crystal; space group; case; expt.; method; remark; result
α-Ga2O3; R-3c; -; -; r²SCAN; -; calculated Kane energy of the transition across the least direct gap 4.58 eV
(101)-oriented AgGe2Te3 surface; Immm; -; -; r2SCAN+rVV10; -; work function 4.85 eV
Li2TiF6; P42/mnm; -; -; r2SCAN0, of the electrons alone, at long wavelengths; -; "birefringence 0.020; refractive index 1.492"
Pb2ZrTiO6; P4mm; (001) surface; -; r²SCAN; -; surface energy 0.72 J/m2
hexagonal Laves phase MoBe2; -; -; -; r2SCAN+rVV10; -; energy of formation -0.33 eV/atom
CuMnInSe3; P-4; -; -; r2SCAN+rVV10; -; "largest atomic moment 4.21 μB; magnetisation 0.00 T; lead of parallel spins over the best other order -82 meV per magnetic atom"
Mg3Hg2Se5; I-4m2; -; -; r2SCAN+rVV10, averaged at 300 K; -; mean hole mass 0.87 mₑ
HfMoN2; Pnma; -; -; HSE; "without scattering by electrons; metallic, and in good metals electrons carry most of the heat; the lattice part leaves out scattering by electrons, so may be too high"; "lattice thermal conductivity along a at 300 K by the Boltzmann equation in HSE06 12.02 W/(m K); lattice thermal conductivity along b at 300 K by the Boltzmann equation in HSE06 25.51 W/(m K); lattice thermal conductivity along c at 300 K by the Boltzmann equation in HSE06 11.15 W/(m K); mean lattice thermal conductivity with one isotope of each element at 300 K by the Boltzmann equation in HSE06 17.30 W/(m K); lattice thermal conductivity in its best direction at 300 K by the Boltzmann equation in HSE06 25.51 W/(m K)"
wurtzite-derived Zn2PN3; -; -; -; Boltzmann equation in r2SCAN; -; "share of the lattice thermal conductivity that is tunnelling between modes at 300 K by the Boltzmann equation in r2SCAN 0.64 %; ratio of the best direction's lattice thermal conductivity to the worst's at 300 K by the Boltzmann equation in r2SCAN 1.25; lattice thermal conductivity in its worst direction at 300 K by the Boltzmann equation in r2SCAN 26.88 W/(m K); mean width of the phonons, as a share of their frequency, at 300 K by the Boltzmann equation in r2SCAN 1.06 %; mean lattice thermal conductivity in r2SCAN at 300 K 30.07 W/(m K)"
SmAlO3 perovskite; -; -; -; HSE; -; "lattice thermal conductivity along a at 300 K by the Boltzmann equation in HSE06 8.33 W/(m K); lattice thermal conductivity along b at 300 K by the Boltzmann equation in HSE06 8.64 W/(m K); lattice thermal conductivity along c at 300 K by the Boltzmann equation in HSE06 10.22 W/(m K); free path beyond which half of the heat is carried at 300 K by the Boltzmann equation in HSE06 77.5 nm; mean lattice thermal conductivity with one isotope of each element at 300 K by the Boltzmann equation in HSE06 9.18 W/(m K); share of the heat-carrying phonons' scattering that is by four-phonon collisions at 300 K by the Boltzmann equation in HSE06 5.0 %"
(01-12)-oriented FeV3(PO4)6 surface; R3; -; -; r2SCAN+U; may be polar; surface energy 0.78 J/m2
pyrite-type PtP2; Pa-3; -; -; AMSET (on r2SCAN's bands); -; "mobility of electrons in the photodiode 1116.7 cm²/(V s); mobility of holes in the photodiode 1550.1 cm²/(V s)"
IrSbTe; P2_13; temperature: 600, bands: hse06, carriers: holes, doping: 19; -; strained cells' stresses (r2SCAN); -; longitudinal modulus, as AMSET was given it 252 GPa
TaWSe4; P-6m2; -; -; optB86b-vdW; -; calculated band gap 0.00 eV
Mg4Ta2O9; P2_1/c; -; Mg4Ta2O9 (P-3c1): volume 10.82 Å³/atom (diffraction); HSE; -; volume 10.5 Å³/atom
CuMg2InSe4; Pmn2_1; NSP calculation; -; r2SCAN+rVV10; -; volume 25.1 Å³/atom
InAl(BO3)2; R-3; -; -; r²SCAN; -; calculated band gap 4.83 eV
La8Ge5Te; I-4; -; -; r²SCAN; -; bulk modulus 50 GPa
AuGe; P6_3/mmc; -; -; r²SCAN; -; "density 11.40 g/cm³; energy above competing phases 116 meV/atom; cohesive energy 3.54 eV/atom; states at Fermi level 0.32 per eV per atom"
CdI2-type SiS2; -; gap: HSE06, wavelength: 248, period: 100, width: 30, height: 150; -; an index that was given by hand; with an index that was given by hand; "wire-grid extinction ratio at 248 nm 22.4 dB; wire-grid transmittance at 248 nm 29 %; film's refractive index n at 248 nm 3.54; film's extinction coefficient k at 248 nm 0.78"
Sr2Cu2ZrSe5; C2/m; gap: HSE06, wavelength: 589, thickness: 500; -; r2SCAN with independent particles and HSE06's gap; -; "spread of the onset of absorption between polarisations 0.29 eV; absorption coefficient at 589 nm 4.97 per μm; limiting solar efficiency of a film 500 nm thick 17.8 %; electronic permittivity by independent particles 8.73"
HfZrCN; R3m; -; -; r²SCAN; -; "density 9.97 g/cm³; energy above competing phases 8 meV/atom; cohesive energy 7.68 eV/atom; states at Fermi level 0.23 per eV per atom"
AgRuO4; I4_1/a; -; -; r²SCAN; -; "shear modulus 18 GPa; Young's modulus 49 GPa"
CuZn2AlTe4; I-4; -; -; r2SCAN+rVV10; -; bulk modulus 55 GPa